Computed values

We ran MACE-MPA-0 (machine-learned potential) on Ga2AlPAs2 (P3m1) (-0.5% biaxial strain in the (0001) plane) and found that its volume is 22.4 Å³/atom.
When PtNiSi (F-43m) (at 10 GPa) is calculated with DFT-r2SCAN, the volume is 13.7 Å³/atom.
We ran DFT-PBE on ordered Sc0.875In0.125N (R-3m, no. 166) and found that its energy of formation is -1.62 eV/atom.
We ran PET-MAD-S 1.6 (machine-learned potential) on ordered In0.5Ga0.5Te (I222, no. 23) (-3% equibiaxial strain in (001)) and found that its energy relative to the unstrained cell is 8.622 meV/atom and its mean in-plane stress, positive in tension is -1.524 GPa.
We ran DFT-PBE on SnO2 (tin oxide) (C2221, no. 20) and found that its volume is 23.5 Å³/atom. Measurements on SnO2 (P42/mnm) find a volume of 11.97 Å³/atom (diffraction).
We ran AM05 on ordered Ba0.5Sr0.5TiO3 (P4/mmm, no. 123) (+1.6% uniaxial deformation along [001]) and found that its volume is 12.4 Å³/atom.
When ordered Ge0.75Sn0.25 (R3m, no. 160) is calculated with DFT-PBEsol, the density of states within about 0.2 eV of the Fermi level is 0.084 states/eV per atom.
When LiC (lithium carbide) (Immm, no. 71) is calculated with PBE0@PBE, the calculated band gap is 5.36 eV.
When WSnTe4 (tungsten tin telluride) (P3m1, no. 156) is calculated with optB88-vdW, the density of states within about 0.2 eV of the Fermi level is 0.522 states/eV per atom.
When the Mn-Pt-Ni compound Mn2PtNi5 (P4/mmm, no. 123) is calculated with PET-OMat-S (machine-learned potential), the shear modulus (Hill average) is 91.53 GPa, the Young's modulus (Hill average) is 232.1 GPa, the elastic constant C11 is 241.9 GPa, the elastic constant C12 is 129.0 GPa, the elastic constant C13 is 131.6 GPa and the elastic constant C33 is 234.0 GPa.
When SrRu2NbO6 (strontium ruthenium niobium oxide) (Fm-3m, no. 225) is calculated with SevenNet-0 (machine-learned potential) (remark: without LO-TO splitting), the top optical phonon is 736 cm-1.
We ran HSE06@PBE on Li4GeCO6 (C2, no. 5) (under an applied pressure of 12 GPa) and found that its calculated band gap is 6.52 eV.
When the Fe-Co-Pd compound FeCo2Pd (C2/m, no. 12) is calculated with DFT-PBEsol, the lattice constant a is 4.990 Å, the lattice constant b is 8.416 Å, the lattice constant c is 2.513 Å, the density is 9.674 g/cm³, the mean distance to the nearest neighbour is 2.495 Å and the β of the conventional cell is 114.3 °.
When ordered Sc0.2Ga0.4Al0.4N (P-1, no. 2) is calculated with PET-OMat-S+D3(BJ) (machine-learned potential), the shear modulus (Hill average) is 146.6 GPa, the Young's modulus (Hill average) is 360.1 GPa, the highest zone-centre vibration of the computed cell is 708.8 cm⁻¹, the energy relative to the C2/m order is -0.587 meV/atom, the Poisson's ratio (Hill average) is 0.228 and the longitudinal speed of sound in a polycrystal is 8.728 km/s.
We ran DFT (LDA) on ordered Zr0.5Ti0.5O2 (P21, no. 4) and found that its volume is 10.3 Å³/atom.
We ran DFT (LDA) on a freestanding sheet of La2MnSe2Te2 and found that its net moment is 0.71 μB/atom.
When Ba2ScTaO6 (P4/mmm) (+0.5% uniaxial strain along [100]) is calculated with DFT-PBEsol, the volume is 13.9 Å³/atom.
When GeBi4Te7 (P-3m1) is calculated with DFT (LDA), the mean electron mass is 0.11 m_e. In experiments on it, the electron mass is 0.27 m_e (298 K, conductivity mass, strongly degenerate n-type, plasma-edge reflectivity).
When Sr2TiSnO6 (strontium titanium tin oxide) (P4/mmm, no. 123) (under an applied pressure of 4 GPa) is calculated with SCAN, the calculated smallest direct gap is 3.588 eV.
We ran DFT-PBE on BaSrZr2O6 (R3m) (remark: without LO-TO splitting) and found that its top optical phonon is 789 cm-1.
We ran DFT-PBE on Li2ErIn (Fm-3m) and found that its net moment is 0.65 μB/atom.
When Ag2Ni3Sn2 (Cm) is calculated with DFT-PBEsol, the lattice constant a is 11.95 Å, the lattice constant b is 4.009 Å, the lattice constant c is 5.152 Å, the density is 9.199 g/cm³, the mean distance to the nearest neighbour is 2.507 Å and the β of the conventional cell is 113.0 °.
When HfZrGe2O8 (P2) (+1% biaxial strain in the (100) plane, other dimensions held) is calculated with DFT-r2SCAN, the mean distance to the nearest neighbour is 1.922 Å, the shortest distance from Hf to its first shell of neighbours is 2.046 Å and the longest distance from Hf to its first shell of neighbours is 2.083 Å.
When V3Cs3C2O12 (P-62m, no. 189) is calculated with PBE+U, the energy of formation is -2.10 eV/atom.
We ran GW (G₀W₀@PBE) on RbBiF6 (rubidium bismuth fluoride) (R-3, no. 148) and found that its calculated band gap is 6.76 eV.
When Zn2PI (P-6m2, no. 187) (under an applied pressure of 0.5 GPa) is calculated with revPBE (remark: without LO-TO splitting), the top optical phonon is 222 cm-1.
We ran DFT (LDA) on WReO6 (P4/mmm) and found that its density of states within about 0.2 eV of the Fermi level is 0.168 states/eV per atom.
When Sb2FeAlO6 (C2/m, no. 12) is calculated with DFT-PBE (remark: doubtful), the net moment is 0.25 μB/atom.
When the Fe-Ni compound Fe4Ni (C2/m, no. 12) (+3% equibiaxial strain in (100)) is calculated with DFT-PBEsol, the net moment is 2.21 μB/atom. When unstrained Fe0.8Ni0.2 (alloy) is measured, the saturation moment per atom is 2.22 μB.
When TiSiO4 (P-421m, no. 113) is calculated with MACE-MPA-0 (machine-learned potential), the bulk modulus is 249 GPa.
When Zn3Hg3STe5 (P3m1, no. 156) is calculated with MACE-MPA-0+D3(BJ) (machine-learned potential), the volume is 30.3 Å³/atom.
We ran DFT-HSE06 on Ge3Sc2Se3Te3 (C2/m, no. 12) (under an applied pressure of 1 GPa) and found that its calculated band gap is 0.79 eV.